Simulation summary

BaSrPb2O6 [Cmmm, orthorhombic] was studied in LDA (remark: doubtful: the gap is so narrow that the bands may be crossed or inverted), where its computed direct gap Eg,dir equals 0.256 eV.

Within PBEsol, Sr2ZrSnO6 [Pmm2, orthorhombic] (external pressure of 6 GPa) is found to have a lattice parameter along the a axis of 4.063 Å, a cell length b of 8.063 Å, a length of lattice vector c of 4.065 Å, a density of 6.000 g/cm³, an average nearest-neighbor distance of 2.176 Å and a ⟨d⟩ from the Sn site to its 6 NNs of 2.020 Å.

Ti2CuAl [P4/mmm, tetragonal] was studied in PET-OMAD-S (machine-learned potential), where its elastic constant C44 equals 90.00 GPa, its Poisson's ratio from the Hill-averaged bulk and shear moduli equals 0.320, its polycrystalline P-wave velocity equals 5.746 km/s, its transverse acoustic velocity vT in polycrystalline form equals 2.958 km/s and its θD from elastic constants equals 402.1 K.

LiFeSbO4 [Pnma] was studied in rSCAN (remark: not the ground state), where its computed energy gap equals 0.0 eV.

As measured, unstrained InS (Pnnm) has a smallest direct gap of 2.44 eV (single crystal, 300 K, optical measurements). InS [R3m] (on the lattice of InSe) was studied in HSEsol, where its computed direct gap Eg,dir equals 0.930 eV.

MgZnSiO4 [Imma, orthorhombic] (-2.4% [010] uniaxial strain) was studied in rigid-ion Morse (force field), where its mean atomic volume equals 9 Å3/atom.

PbCdSTe [P4/mmm, tetragonal] (external pressure of 1 GPa) was studied in PET-OMat-S (machine-learned potential), where its mean atomic volume equals 28 Å3/atom.

4Hb-tantalum diselenide was studied in LDA, where its density of states within about 0.4 eV of the Fermi energy equals 0.530 states/eV per atom.

SiSn [R3m, rhombohedral] (-0.75% [11-20] uniaxial strain) was studied in revPBE+D3(BJ), where its computed energy gap equals 0.0 eV.

HfZr2N3 [P2/m, monoclinic] was studied in PBEsol, where its density of states within about 0.4 eV of the Fermi energy equals 0.320 states/eV per atom.

Experiment gives BaS (Fm-3m) a volume of 32.58 Å³/atom (diffraction). B1 barium sulfide was studied in AM05, where its mean atomic volume equals 32 Å3/atom.

Within r2SCAN, Al6N5P [P3m1, trigonal] is found to have a mean atomic volume of 12 Å3/atom.

Within r2SCAN+rVV10, Bi2Te3-type indium(III) telluride is found to have a density of states within about 0.2 eV of the Fermi energy of 0.228 states/eV per atom.

Within HSE06@PBE, In3GaSe4 [P3m1, trigonal] (-1% [11-20] uniaxial strain) is found to have a computed energy gap of 1.1 eV.

Ga3AlO6 [Cm, monoclinic] (+1.6% [010] uniaxial strain) was studied in PBE, where its lattice parameter along the a axis equals 12.21 Å, its cell length b equals 3.088 Å, its length of lattice vector c equals 5.842 Å, its density equals 5.162 g/cm³, its average nearest-neighbor distance equals 1.879 Å and its shortest O–neighbor distance in the first coordination shell equals 1.855 Å.

Within PBE, Co2CuAl2 [R-3m, rhombohedral] (-1.2% biaxial strain parallel to (0001)) is found to have a density of states within about 0.2 eV of the Fermi energy of 1.109 states/eV per atom, a spin polarisation of the electronic states near the Fermi level of -57.41 %, a largest on-site spin moment of 1.309 μB and an E_strained − E_unstrained of 4.105 meV per atom.